Simulation summary

* GaN: DFT (PBEsol) V/N 11 A^3/atom; vs experiment: volume = 11.52 Å³/atom (diffraction)
* ordered Ga1.5Al1.5NAs2 (P3m1): HSE06 hybrid DFT V/N 19 A^3/atom
* CaHfN2 (P4/nmm): B3PW91 V/N 16 A^3/atom
* Ba3Be2As4 (C2/m): DFT (PBEsol) V/N 25 A^3/atom
* WNb4 (P-1): DFT (PBEsol) V/N 17 A^3/atom
* CrHfAs2 (P-3m1), under biaxial strain of +2% in the (0001) plane: r2SCAN meta-GGA V/N 19 A^3/atom
* rock-salt SnSe (Fm-3m): PET-OMAD-S (machine-learned potential) V/N 26 A^3/atom; vs experiment: volume = 27.27 Å³/atom (diffraction)
* PtMnTe4 (P2/m): rVV10 (remark: not the ground state) V/N 27 A^3/atom
* Na2SrPbCl6 (R3): r2SCAN meta-GGA V/N 29 A^3/atom
* L21 MnCo2Al, under biaxial strain of -0.8% in the (001) plane: r²SCAN+rVV10 V/N 11 A^3/atom
* Ru2HfGe2 (I4/mmm): PET-OMat-S (machine-learned potential) V/N 17 A^3/atom
* TiNbMoAl (P4mm): PET-OMAD-S (machine-learned potential) V/N 16 A^3/atom
* BaAgAl (P4/nmm): DFT (PBEsol) V/N 28 A^3/atom
* Sn4PbS2Se3 (Imm2): DFT (PBEsol) V/N 26 A^3/atom
* ordered Ga0.5Al0.5P (R-3m): DFT-LDA V/N 20 A^3/atom
* D022 VNi3 (I4/mmm): optB88-vdW V/N 11 A^3/atom; vs experiment: volume = 11.14 Å³/atom (diffraction)
* ordered InP0.5Sb0.5 (C2/m): DFT (PBEsol) V/N 24 A^3/atom
* Lu3ScC2F4 (Cm): DFT (PBEsol) (remark: doubtful: two programs disagree under PBEsol) V/N 16 A^3/atom
* Y3GaSe2 (C2/m): r2SCAN meta-GGA V/N 25 A^3/atom
* Ru2Ag (R32): optB88-vdW V/N 15 A^3/atom
* MgPd2Sn (Fm-3m): r²SCAN-L V/N 17 A^3/atom
* Hf3GeO8 (I-42m): r²SCAN+D3(BJ) V/N 11 A^3/atom
* PtPb2 (Fm-3m): PET-MAD-S 1.6 (machine-learned potential) V/N 26 A^3/atom
* CuIn2PSe2 (I-4m2): DFT (PBEsol) V/N 25 A^3/atom
* BeHg4Te5 (I-4): DFT (PBEsol) V/N 31 A^3/atom
* WRu2Ir (P4/mmm): BEEF-vdW V/N 15 A^3/atom
* ordered In0.8Ga0.2As0.2Sb0.8 (Imm2): DFT (PBEsol) V/N 32 A^3/atom
* TaMo2Mn (Immm): HISS V/N 15 A^3/atom
* CsKAuBi (Ama2): DFT-LDA V/N 37 A^3/atom
* Y2ScInN4 (P4mm), -1% biaxial strain in the (001) plane: SCAN V/N 13 A^3/atom
* L12 TaRh3 (Pm-3m), -2.4% uniaxial strain along [001]: TM V/N 14 A^3/atom; vs experiment: unstrained TaRh3 (Pm-3m): volume = 14.38 Å³/atom (diffraction)
* ordered BaGe0.5Si0.5N2 (I-4): r2SCAN meta-GGA V/N 15 A^3/atom